First-principles data

| formula | symmetry | system | lab value | method | calculated band gap [eV] |
|---|---|---|---|---|---|
| B2 TiRu | - | - | band gap 0 eV (B2, a metal, no gap) | r2SCAN meta-GGA | 0.00 |
| wurtzite ZnO | P63mc | +3.6% biaxial strain in the (0001) plane | unstrained ZnO (P63mc): band gap 3.4 eV | HSE06+D3(BJ) | 2.51 |
| YN | #225 | in the unit cell of ScN | - | DFT (PBE) | 0.00 |
| ScAlN2 | #115 | under biaxial strain of +1.5% in the (100) plane | - | GW (G₀W₀@PBE) | 3.14 |
| 2H-SnS2 | #164 | - | band gap 2.3 eV (hexagonal) | r2SCAN0 | 2.94 |
| Ca3AsCl3 | #221 | - | - | SCAN | 2.18 |
| B3 AlAs | - | uniaxial strain ∥ [001]: +0.8% | unstrained AlAs (zincblende, F-43m): band gap 2.13 eV (300 K) | PBE+D3 | 1.46 |
| zinc-blende BeS | F-43m | +2.4% uniaxial strain along [111], other dimensions held | unstrained BeS (F-43m): band gap 5.5 eV | GW (G₀W₀@PBE) | 4.54 |
| rutile ZnF2 | - | 12 GPa | ZnF2 (P42/mnm) at ambient pressure: band gap 7.0 eV | HSE06@PBE | 6.26 |
| MgZnO2 | P-6m2 | -1% biaxial strain in the (0001) plane | Mg0.5Zn0.5O (alloy): band gap 4.5 eV (film) | DFT (PBE) | 1.40 |
| ScInN2 | #115 | - | - | HSEsol | 2.32 |
| VNbN2 | #187 | - | - | AM05 | 0.00 |